Computed values

Formula	Symmetry	System	Theory	Remark	Result	measured
orthorhombic N2SnZn	No. 33	-	r2SCANh	-	volume 13.4 Å³ per atom	-
Mg3AuGa3	C2/m	(113) surface	DFT (r2SCAN)	-	surface energy 0.76 J/m²	-
orthorhombic Ga2NTa4	No. 55	-	r2SCAN+rVV10	-	bulk modulus 217 GPa	-
TlLaMo2O8	I-4	(112) surface	DFT (r2SCAN)	-	surface energy 0.35 J/m²	-
orthorhombic CaO3Ti	-	-	r2SCAN+U+rVV10	-	volume 11.1 Å³ per atom	volume 11.18 Å³/atom (298 K, diffraction)
c-AsB(110) slab	-	-	HSE06, as a correction to r2SCAN+rVV10	-	ionisation energy by HSE06 5.44 eV; electron affinity by HSE06 3.61 eV	-
trigonal Al4C4Zr	No. 164	isolated Ge impurity	DFT (r2SCAN)	-	heat of solution of Ge on C's site 1.69 eV; heat of solution of Ge on C's site at saturation 1.69 eV; change of volume by one atom of Ge on C's site 15.5 Å³	-
Hf2NbMn8Al	P3m1	(11-20) surface	DFT (r2SCAN)	-	surface energy 2.04 J/m²	-
CdGe2O5	P-1	(110) surface	DFT (r2SCAN)	-	surface energy 0.74 J/m²	-
monoclinic GdI6Sb	No. 5	-	r2SCAN+rVV10	-	exfoliation energy 11.7 meV/Å²; exfoliation energy without the dispersion term 2.08 meV/Å²	-
tetragonal Be7Mg8PbTe16(103) slab	No. 82	-	DFT (r2SCAN)	-	surface energy 0.51 J/m²	-
triclinic Fe15Ge8O36	No. 2	-	r2SCAN+U	-	volume 11.2 Å³ per atom	-
monoclinic AlN3SiSr(110) slab	No. 9	-	DFT (r2SCAN)	may be polar	surface energy 1.62 J/m²	-
Cr3Si-type GeV3	-	spin-paired calculation	DFT (r2SCAN)	-	formation energy -0.38 eV per atom	GeV3 (cubic, Pm-3n): formation enthalpy -141.2 kJ/mol (298 K)
BaSrTa2O6	Fm-3m	-	DFT (r2SCAN)	-	bulk modulus 198 GPa	-
orthorhombic Al2AuTh(131) slab	No. 63	-	DFT (r2SCAN)	-	work function 3.93 eV	-
Ge3TeSe2	Cmc21	-	hybrid DFT (HSE06)	-	computed least direct gap 0.35 eV; computed band gap with spin-orbit coupling 0.00 eV	-
MgTa2N3	P63/mcm	dilute S solute	DFT (r2SCAN)	-	heat of solution of S on N's site 1.13 eV; heat of solution of S on N's site at saturation 4.15 eV; change of volume by one atom of S on N's site 10.9 Å³	-
X2-Sc2SiO5	C2/c	interstitial Na	r2SCAN, against HSE06's band edges	-	defect's donor level, below the conduction-band bottom 0.90 eV; defect's deepest level, from the nearer band edge 0.90 eV	-
monoclinic Bi3O36SbTa12(001) slab	No. 8	-	DFT (r2SCAN)	-	surface energy 0.92 J/m²	-
tetragonal Ge7O32SiZr8	No. 82	-	hybrid DFT (HSE06)	-	formation energy -2.73 eV per atom	-
triclinic Fe4Ni3(012) slab	No. 2	-	r2SCAN+rVV10	-	surface energy 2.79 J/m²	-
NdTa3O9	P21/m	-	hybrid DFT (HSE06)	4f levels left out	computed band gap 4.81 eV	-
orthorhombic La2O5Sr2	No. 64	-	DFT (r2SCAN)	-	volume 15.9 Å³ per atom	-